Simulation summary

With r2SCAN+U, we obtain for NH4Cu(HSeO3)2Cl in Pnma a calculated minimum direct band gap of 2.45 eV.

Calculations on In2Ti6Si2O(PO4)12 in R-3 with DFT-HSE06 yield a calculated minimum direct band gap of 4.49 eV.

With DFT-HSE06, we obtain for MoN2 in P-6m2 a calculated minimum direct band gap of 1.76 eV.

With DFT-HSE06, we obtain for CaMg3O4 in Imm2 a calculated minimum direct band gap of 4.59 eV.

With r2SCAN0, we obtain for CaCdO2 in P4/mmm a calculated minimum direct band gap of 4.02 eV, a volumetric mass density of 5.83 g/cm³ and an energy above the lowest-energy combination of other phases of 1 meV atom⁻¹. In the lab, Cd0.5Ca0.5O (alloy, Fm-3m) shows an optical gap of 2.83 eV.

With r2SCAN+U, we obtain for SrNi2(PO4)2 in P-1 a calculated minimum direct band gap of 3.70 eV and a calculated band-gap energy (incl. SOC) of 3.69 eV.

Calculations on NdAlO3 in R-3c with DFT-HSE06 (remark: 4f levels left out) yield a calculated minimum direct band gap of 5.79 eV.

With HSE06+D3, we obtain for chalcopyrite BeSiSb2 a calculated minimum direct band gap of 1.24 eV, a volumetric mass density of 5.01 g/cm³ and an energy above the lowest-energy combination of other phases of 62 meV atom⁻¹.

With DFT-HSE06, we obtain for CdGeAsP in I212121 a calculated minimum direct band gap of 1.05 eV.

With r2SCANh, we obtain for Sr2Ti3O8 in Cmm2 a calculated minimum direct band gap of 3.34 eV, a calculated band-gap energy (incl. SOC) of 2.94 eV, a volumetric mass density of 4.86 g/cm³ and an energy above the lowest-energy combination of other phases of 34 meV atom⁻¹.

Calculations on K3ScSi2O7 in P63/mmc with PBE0 yield a calculated minimum direct band gap of 6.00 eV, a volumetric mass density of 2.93 g/cm³ and an energy above the lowest-energy combination of other phases of -37 meV atom⁻¹.

Calculations on K2MnBr5 in I4mm with DFT-HSE06 yield a calculated minimum direct band gap of 1.42 eV and a calculated band-gap energy (incl. SOC) of 1.21 eV.

With DFT-HSE06, we obtain for Lu(OH)2Cl in P21/m a calculated minimum direct band gap of 6.36 eV.

Calculations on Ca3Al3N5 in P-1 with DFT-r2SCAN yield a calculated minimum direct band gap of 3.31 eV.

Calculations on Bi4O7 in P-1 with r2SCANh yield a calculated minimum direct band gap of 2.40 eV, a calculated band-gap energy (incl. SOC) of 2.24 eV, a volumetric mass density of 9.22 g/cm³ and an energy above the lowest-energy combination of other phases of -10 meV atom⁻¹. Experiment gives it a band gap of 1.89 eV (optical gap quoted from earlier work) and a band gap of 1.82 eV (powder, UV-vis diffuse reflectance).

With DFT-HSE06, we obtain for Cs3MgH5 in I4/mcm a calculated minimum direct band gap of 3.47 eV.